Simulation summary

rSCAN predicts that LiMgTlF$_{4}$ in I4mm has an electron effective mass of 0.58 m₀.
GW (G0W0@r2SCAN) gives ordered Hf$_{0.5}$Zr$_{0.5}$RhAs in R3m (on the lattice of HfZrRh2Sb2) a calculated energy gap of 0.5 eV.
Experimentally, BAs (F-43m) at ambient pressure has a volume of 13.63 Å³/atom (diffraction). PET-OMAD-S+D3(BJ) (machine-learned potential) gives w-boron arsenide (at 16 GPa) a V/N of 12 Å^3/atom.
rev-vdW-DF2 predicts that dicobalt nitride in Pnnm has a DOS within ~0.2 eV of E$_{F}$ of 0.898 states/eV per atom.
HISS+SOC gives ordered Cs$_{0.75}$Rb$_{1.25}$Se in Pm a calculated energy gap of 2.9 eV.
r2SCAN predicts that SrPdH$_{6}$ in R$\bar{3}$m has a static ε$_{r}$ of 13.
AM05 predicts that BaCdPt$_{2}$Al in I$\bar{4}$m2 has a DOS within ~0.2 eV of E$_{F}$ of 0.458 states/eV per atom.
r2SCAN predicts that OsPt4 in I4/m has a DOS within ~0.2 eV of E$_{F}$ of 0.934 states/eV per atom.